Computed values

indium silver oxide (InAg3O2) in R-3m, external pressure of 7.5 GPa by GGA-PBEsol => volume 16.5 Å³/atom
ordered Ga0.5Al0.5P in P3m1 by GFN1-xTB (tight binding) => volume 21.9 Å³/atom
MgNiCl4, sheet by r2SCAN+rVV10 => ionization energy 7.61 eV
ordered GaTe0.5Se0.5 in P-6m2, uniaxial strain ε = -1% along [1-100] by PBE+D3(BJ) => lattice constant a 3.910 Å, lattice constant c 16.26 Å, density 5.306 g/cm³, mean distance to the nearest neighbour 2.507 Å, shortest distance from Te to its first shell of neighbours 2.631 Å, longest distance from Te to its first shell of neighbours 2.636 Å
potassium sodium chloride (KNa2Cl3) in Immm by GGA-PBEsol => formation energy -1.88 eV/atom
neodymium oxychloride (NdOCl) in P4/nmm by GGA-PBEsol => lattice constant a 3.957 Å, lattice constant c 6.701 Å, density 6.195 g/cm³, mean distance to the nearest neighbour 2.553 Å; vs expt.: a = 4.024, c = 6.774 Å (295 K, powder X-ray diffraction)
alpha-nickel monosulfide by DFT-LDA (remark: doubtful) => mean Fermi velocity 3.662 10⁵ m/s
rutile stannic oxide in P42/mnm by rigid-ion Morse (force field) => energy relative to the C2/c structure -400.2 meV/atom
brookite (titania), +0.5% (001) biaxial strain by GGA-PBE => calculated band gap 2.31 eV; vs expt.: unstrained TiO2 (brookite, Pbca): band gap 3.2 eV
iridium nickel silicide (IrNiSi) in F-43m by MACE-MPA-0 (machine-learned potential) => elastic constant C11 160.1 GPa, elastic constant C12 201.5 GPa, elastic constant C44 -101.7 GPa
magnesium zinc tin oxide (MgZnSn2O6) in R3, -1.5% (0001) biaxial strain by GGA-PBE => hole mass (harmonic mean over directions) 2.025 m_e
CSi3 in Cmcm by r2SCAN meta-GGA => density 2.689 g/cm³, mean distance to the nearest neighbour 1.934 Å, lattice constant a 7.054 Å, lattice constant b 9.914 Å, lattice constant c 3.400 Å, mean distance from the C site to its 4 nearest neighbours 1.952 Å